Calculated properties

ZnMgO2 (C2/m, no. 12)
functional: HSEsol
calculated smallest direct gap: 4.239 eV
measured: ZnMgO2 (alloy, P63mc): band gap 4.5 eV (film)

Ga2In3P3As2 (R3m, no. 160), (11-20) face, film thickness 4.1 Å
functional: DFT (LDA)
calculated smallest direct gap: 1.855 eV

thortveitite-type Cd2As2O7, (110) face, film thickness 16.4 Å
functional: PBEsol+D3(BJ)
calculated smallest direct gap: 2.031 eV

Zn3CdO4 (Cm, no. 8), (010) face, film thickness 8.3 Å
functional: WC
calculated smallest direct gap: 0.988 eV
measured: Zn3CdO4 (alloy, P63mc): band gap 2.46 eV (film, near-band-edge luminescence)

TiSn3S7Se (Cm), sheet, 2 layers
functional: DFT (LDA)
calculated smallest direct gap: 0.410 eV

wurtzite SiC, (10-10) face, H-terminated 13.4 Å slab
functional: optB88-vdW
calculated smallest direct gap: 3.139 eV
measured: bulk SiC (cubic, F-43m): smallest direct gap 6.0 eV (300 K)

monoclinic NaOH, (010) face, film thickness 6.7 Å
functional: RPBE
calculated smallest direct gap: 2.750 eV

ZnMg2O3 (Immm, no. 71), (010) face, film thickness 8.6 Å
functional: PBEsol0
calculated smallest direct gap: 4.661 eV

antifluorite PtK2Cl6, (111) face, film thickness 17.3 Å
functional: DFT-PBE
calculated smallest direct gap: 1.881 eV

Hf2Zr3S10 (C2/m), sheet, 1 layer
functional: PBE+D3(BJ)
calculated smallest direct gap: 1.129 eV

CsO (Immm)
functional: HSE06@PBE
calculated smallest direct gap: 3.433 eV

InAs (Pa-3, no. 205), (001) face, film thickness 11.3 Å
functional: HSE03
calculated smallest direct gap: 0.722 eV
measured: bulk InAs (zincblende, F-43m): band gap 0.35 eV (298 K, direct)

VNbO5 (Pmn21, no. 31), (100) face, film thickness 7.4 Å
functional: DFT-r2SCAN
calculated smallest direct gap: 2.372 eV

B3 AlSb, (110) face, film thickness 13.1 Å
functional: vdW-DF-C09
calculated smallest direct gap: 1.303 eV
measured: bulk AlSb (F-43m): smallest direct gap 2.22 eV (300 K)

PbSiC2 (P63mc, no. 186), (11-20) face, film thickness 5.1 Å
functional: DFT-PBE
calculated smallest direct gap: 0.395 eV

Ge2SSe (Pmc21, no. 26)
functional: DFT-HSE06
calculated smallest direct gap: 1.459 eV
measured: Ge2SSe (alloy, Pnma): smallest direct gap 1.38 eV (polarised absorption and photoreflectance)

wurtzite ZnO
functional: HSE06@PBE
calculated smallest direct gap: 2.563 eV
measured: band gap 3.2 eV (wurtzite)

Zn2CdS2Se (Imm2, no. 44)
functional: DFT-PBE
calculated smallest direct gap: 1.144 eV

InGaO3 (R-3, no. 148)
functional: AM05
calculated smallest direct gap: 1.950 eV
measured: InGaO3 (β-Ga2O3 type, C2/m): band gap 3.3 eV (approximate)

Cd2MgTe3 (P3m1, no. 156), (11-20) face, film thickness 9.3 Å
functional: HSE06@PBE
calculated smallest direct gap: 2.343 eV

InScYN3, film with its surfaces parallel to the (010) planes, thickness ≈ 7 Å, indices referred to the ordered cell
functional: RPBE
calculated smallest direct gap: 1.437 eV

ZrHfSe4 (C2/m, no. 12)
functional: DFT (LDA)
remark: doubtful: the gap is so narrow that the bands may be crossed or inverted
calculated smallest direct gap: 0.052 eV

LiNbO2 (P63/mmc)
functional: DFT-HSE06
calculated smallest direct gap: 2.412 eV

GaS (P-6m2, no. 187), 2D slab, 2L
functional: HSE06@PBE
calculated smallest direct gap: 3.113 eV
measured: bulk GaS (P63/mmc): smallest direct gap 2.92 eV (modulated reflectance at room temperature)

Al2GaP3 (I-4m2, no. 119), (100) face, film thickness 3.9 Å
functional: HSE06@PBE
calculated smallest direct gap: 3.083 eV

MgSrSeTe (R3m, no. 160), (11-20) face, film thickness 4.3 Å
functional: DFT-HSE06
calculated smallest direct gap: 2.857 eV

In3Se2S (Cm, no. 8)
functional: PBE0@PBE
calculated smallest direct gap: 1.830 eV

PtSnTe4, film with its surfaces parallel to the (110) planes, ~11 Å thick ({100} of the parent cubic lattice), outermost Pt replaced by Zr
functional: DFT-HSE06
calculated smallest direct gap: 0.466 eV

alpha-cristobalite SiO2, (001) face, film thickness 5.3 Å
functional: DFT-PBEsol
calculated smallest direct gap: 3.398 eV
measured: bulk SiO2 (P42/mnm): optical gap 8.75 eV (single crystal, 290 K, optical absorption threshold)

MoSeS (Pm, no. 6), 2D slab, 2L
functional: GLLB-SC
calculated smallest direct gap: 1.913 eV

B2NP (R3m)
functional: HSEsol
calculated smallest direct gap: 2.275 eV

BaSnF4 (P4/nmm)
functional: DFT-HSE06
calculated smallest direct gap: 4.536 eV